First-principles data

[r2SCAN meta-GGA] Al₃Sr₅F₁₉ (space group I4/m, #87): formation energy = -4.08 eV/atom
[r2SCAN meta-GGA] Rh18Zn11B8 (space group P4/mbm): formation energy = -0.47 eV/atom
[r2SCANh] Cu₁₅NaP₁₆N₃₂ (space group I4̄, #82): formation energy = -0.34 eV/atom
[r2SCAN+rVV10] Ba₂SeO₅ (space group I4mm, #107): formation energy = -2.13 eV/atom
[r2SCAN meta-GGA] MgRb₂H₄ (space group Pnma, #62): formation energy = -0.30 eV/atom
[r2SCAN+U+rVV10] inverse spinel nickel(II) aluminate (space group Imma, #74): formation energy = -2.77 eV/atom [experimental value: NiAl2O4 (Fd-3m): formation enthalpy -1915.9 kJ/mol (298 K)]
[r2SCAN meta-GGA] Ba3NiNb2O9 (space group P-3m1): formation energy = -2.96 eV/atom
[r2SCAN+rVV10] ordered CdSe₀.₂₅S₀.₇₅ (space group P4̄3m, #215): formation energy = -0.77 eV/atom
[r2SCAN meta-GGA] SnPd₃La₄ (space group Pmm2, #25): formation energy = -0.83 eV/atom
[r2SCAN+rVV10] beta-brass (ZnCu) (space group Pm3̄m, #221): formation energy = -0.11 eV/atom [experimental value: formation enthalpy -23.9 kJ/mol]
[r2SCAN meta-GGA] Ta₁₂AlGd₃O₃₆ (space group Cm, #8): formation energy = -3.21 eV/atom
[HSE06+D3] InScS₃ (space group I4₁/amd, #141): formation energy = -1.44 eV/atom
[r2SCAN meta-GGA] Zr6CN2 (space group C2/m): formation energy = -1.13 eV/atom
[r2SCAN+rVV10] Ga15OsSe40 (space group P1): formation energy = -0.42 eV/atom
[r2SCAN+U] Fe₃O₄ (ferrosoferric oxide) (space group Cmcm, #63): formation energy = -1.56 eV/atom [experimental value: Fe3O4 (Fd-3m): formation enthalpy -1118.4 kJ/mol]
[r2SCAN meta-GGA] SnGaV₄C₂ (space group Pmmn, #59): formation energy = -0.48 eV/atom
[r2SCAN meta-GGA] Cr₃Mo₄ (space group I4/mmm, #139): formation energy = 0.14 eV/atom
[r2SCAN+rVV10] Sn₄Mg₇La₃ (space group C2/m, #12): formation energy = -0.53 eV/atom
[r2SCAN meta-GGA] ThRuSi3 (space group I4mm): formation energy = -0.74 eV/atom
[r2SCAN meta-GGA] HoTaO₄ (holmium orthotantalate) (space group P2/c, #13): formation energy = -3.59 eV/atom
[r2SCAN meta-GGA] InCuPd₄ (space group C2/m, #12): formation energy = -0.31 eV/atom
[r2SCAN+rVV10] BaAg6Sn2 (space group R-3m): formation energy = -0.09 eV/atom
[r2SCAN meta-GGA] Hf₅CSb₃ (space group P6₃/mcm, #193): formation energy = -0.67 eV/atom
[HSEsol] scheelite-type RbTcO4 (space group I41/a): formation energy = -1.67 eV/atom
[r2SCANh] AuRbTe (space group Pmma, #51): formation energy = -0.82 eV/atom
[r2SCAN meta-GGA] CdHfO₃ (cadmium hafnate) (space group R3̄, #148): formation energy = -2.78 eV/atom
[HSEsol] Al₈In₃LuSb₁₂ (space group P1, #1): formation energy = -0.26 eV/atom
[r2SCAN meta-GGA] Al₆Cu₃Fe (space group P3m1, #156): formation energy = -0.23 eV/atom
[r2SCAN meta-GGA] Ga₃Fe₂Mn₄ (space group P3̄m1, #164): formation energy = -0.13 eV/atom
[r2SCAN meta-GGA] orthorhombic lithium indium disulfide: formation energy = -1.14 eV/atom
[r2SCAN+rVV10] Sc₅Sb₃S (space group P6₃/mcm, #193): formation energy = -1.31 eV/atom
[r2SCAN+rVV10] Sn₂InBr₅ (space group I4/mcm, #140): formation energy = -0.81 eV/atom